Computed values

r2SCAN meta-GGA run on CsYZnTe₃ (space group Cmcm) finished: negative of the reaction energy for O₂ uptake = 7.28 eV per molecule, relative mass taken up as O₂ in the first step = 2.4 %
r2SCAN, on the structure from r2SCANh, of the electrons alone, at long wavelengths run on chalcopyrite CuBSe₂ finished: n_r2SCAN = 2.968, r²SCAN-calculated refractive index anisotropy Δn = 0.034
r2SCAN meta-GGA run on ZrCr₂H₄ (space group I4₁/a), no spin finished: atomic volume = 7.7 Å³ per atom
r2SCAN meta-GGA run on KCo2F7 (space group P21/c) finished: ρ_calc = 3.47 g cm⁻³, energy relative to the most stable decomposition products = 45 meV/atom, cohesive energy per atom = 3.99 eV/atom
DFT (PBE) run on A15 V₃Pt (space group Pm3̄n) finished: atomic volume = 13.9 Å³ per atom; vs expt.: volume = 13.89 Å³/atom (diffraction)
PBEsol+DMFT at 600 K with a fixed double counting run on CaAcV2O6 (space group Imm2), double counting: fixed, kelvin: 600 finished: proportion of states on the magnetic ions at the poorer edge of the DMFT band gap, defined as 0 if the gap is absent or set by a broad band = 0.0 %
r2SCAN meta-GGA run on Pt₄AgHg₃ (space group I4/mmm) finished: heat of formation = -0.02 eV/atom
HSE06 hybrid DFT run on MgGeP2 (space group P-4m2) finished: heat of formation = -0.32 eV/atom
r2SCAN+rVV10 run on Ca₆Rh (space group C2/m) finished: atomic volume = 37.3 Å³ per atom
r2SCAN+rVV10 run on Pb₂ZnWO₆ (space group Pmn2₁) finished: atomic volume = 13.2 Å³ per atom
DFT (PBE) run on Nd4Ni5Ga3 (space group Pm) finished: atomic volume = 19.0 Å³ per atom
DFT (PBE) run on RbSrCoH6 (space group P63mc) finished: magnetic moment per atom = 0.00 μ_B/atom